Cu2SnS3 (dicopper tin trisulfide) (space group Cmc21), (110) surface plane, 11.4 Å thick; DFT-PBEsol; ionization energy: 5.1 eV; vs experiment: Cu2SnS3 (Cc): ionisation energy = 5.18 eV (powder, photoemission yield spectroscopy)